First-principles data

Cr₃WO₈ [Pm], (001) plane strained biaxially by -1.5% by PBE (remark: doubtful: the k-mesh, or the interpolation on it, may be too coarse) => net moment 0.62 μB per atom
GeSi2 [C2/m], -3% uniaxial strain along [100] by PBE => energy relative to the unstrained cell 8.613 meV/atom, uniaxial stress, positive in tension -4.259 GPa
Zn₂Ta [P6₃/mmc], (0001) plane strained biaxially by -1% by PBE => strain normal to the (0001) plane 0.694 %
A15 Nb3Al [Pm-3n], -3% biaxial strain in the (001) plane by revPBE => density of states within about 0.2 eV of the Fermi level 1.186 states/eV per atom
monoclinic hafnium dioxide [P2₁/c], (001) plane strained biaxially by +3% by PBEsol => computed smallest direct gap 4.033 eV [observed: unstrained HfO2 (monoclinic, P21/c): smallest direct gap 5.61 eV (powder, 300 K, diffuse reflectance)]
PbCaF₄ [R3̄m] by PBE0@PBE => computed band gap 6.73 eV
TiMoHfN₃ [Imm2] by PBE => computed band gap 0.00 eV
Co6Pd [C2/m], -2% biaxial strain in the (100) plane by PBE => net moment 1.46 μB per atom